We ran r2SCAN with spin-orbit coupling on Sn3PbSrCs2 [P21/m, monoclinic] (temperature: 300, doping: 20) and found that its conductivity mass with 10²⁰ electrons per cm³ at 300 K is 0.91 mₑ, its peak power factor with electrons at 300 K for 10 fs is 16.2 μW/(cm K²), its peak power factor with electrons at 300 K for 10 fs along the best axis is 33.0 μW/(cm K²), its conductivity mass with 10²⁰ holes per cm³ at 300 K is 0.69 mₑ, its peak power factor with holes at 300 K for 10 fs is 11.0 μW/(cm K²) and its peak power factor with holes at 300 K for 10 fs along the best axis is 26.1 μW/(cm K²).
When Rh2BaGe2 [P21/c, monoclinic] is calculated with r2SCAN, the magnetic moment is 0.00 μB per atom.
We ran HSE06 on NaSbTe2 [Fdd2, orthorhombic] and found that its calculated least direct gap is 1.22 eV. In experiments on NaSbTe2 (alloy, Fm-3m), the band gap is 0.47 eV.
When AlScSi2O7 [C2, monoclinic] is calculated with HSE06, the calculated least direct gap is 6.65 eV.
When Sr2FeGeO5 [Cc] is calculated with r2SCAN+U, the formation energy is -2.41 eV per atom.
When Fe4Ni11S16 [P-3m1, trigonal] is calculated with r2SCAN, the formation energy is -0.47 eV per atom.
We ran r2SCAN on inverse Heusler CoFe2Ge and found that its volume is 11.5 Å³ per atom.
When VBr2 [P-3m1] is calculated with r2SCAN+rVV10, the density is 4.64 g/cm³, the energy above competing phases is -181 meV/atom and the cohesive energy is 3.91 eV/atom. When VBr2 (P-3m1) is measured, the density is 4.52 g/cm³ (CdI2 type, 293 K, pyknometry) and the cohesive energy is 3.81 eV per atom (heats of formation).
We ran PBE on Tm2BaO4 [P21/m, monoclinic] (remark: 4f moments left out) and found that its magnetic moment is 0.00 μB per atom.
When Mn8LiGe3 [Imm2, orthorhombic] is calculated with r2SCAN, the magnetic moment is 0.40 μB per atom.
When Co2MnScSi2 [P21/m, monoclinic] is calculated with r2SCAN, the calculated band gap is 0.00 eV.
We ran r2SCAN+rVV10 on TiK3S4 [C2/m, monoclinic] and found that its volume is 29.5 Å³ per atom.
We ran PBE on orthorhombic SnTi3 and found that its bulk modulus is 116 GPa.
When Pd2SmSb2 [P4/nmm, tetragonal] is calculated with the free ion's multiplets, the free f ion's effective moment at 300 K is 1.6 μB.
When FeBa2SbO6 [Cmmm, orthorhombic] (element: Fe) is calculated with r2SCAN, the range of the isomer shifts of ⁵⁷Fe's sites is 0.00 mm/s and the quadrupole splitting of ⁵⁷Fe is 1.18 mm/s.
We ran r2SCAN+D4 on CNCl3 [Cmc21] and found that its magnetic moment is 0.00 μB per atom.